First-principles data

| Crystal | Space group | System | Theory | Result | experimental value |
|---|---|---|---|---|---|
| Fr2PdBr4 | P4/mmm, no. 123 | - | r²SCAN+rVV10 | magnetic moment 0.00 μB per atom | - |
| Na2SnSe2 | P-3m1, no. 164 | - | HSE06 hybrid DFT | formation energy -0.80 eV per atom | - |
| CmBO3 | P21/m | species: O2 | r2SCAN meta-GGA | energy to give off O2 9.21 eV per molecule; mass that the first step gives off as O2 9.8 % | - |
| LiAg2VS4 | P-42m, no. 111 | - | r2SCAN meta-GGA | density 3.80 g/cm³; cohesive energy 3.65 eV/atom | - |
| LuAgSn | F-43m, no. 216 | - | r2SCAN meta-GGA | calculated band gap 0.00 eV | - |
| magnesium manganese(III) oxide | P4_122, no. 91 | - | r2SCAN meta-GGA | volume 10.4 Å³ per atom | MgMn2O4 (I41/amd): volume = 10.88 Å³/atom (diffraction) |
| Ca2Fe3O8 | P-1 | - | r2SCAN meta-GGA | density 4.15 g/cm³; energy above competing phases 4 meV/atom; cohesive energy 5.22 eV/atom | - |
| Pt7Cu | Fm-3m, no. 225 | - | r2SCAN meta-GGA | magnetic moment 0.00 μB per atom | - |
| LiBaF3 | P63/mmc | - | r2SCAN meta-GGA | volume 12.7 Å³ per atom | - |
| NaEuCu2F8 | I422, no. 97 | - | r2SCAN meta-GGA | Debye mean of the sound speeds 2.81 km/s; highest sound speed in any direction 5.65 km/s; lowest sound speed in any direction 2.31 km/s; acoustic impedance of a polycrystal 23.7 MRayl; least lattice thermal conductivity at 300 K by Cahill's model 0.91 W/(m K) | - |
| RbScSe2 | R-3m, no. 166 | - | DFT (PBE) | magnetic moment 0.00 μB per atom | - |
| CaCdSe2 | R-3m, no. 166 | - | r²SCANh | magnetic moment 0.00 μB per atom | - |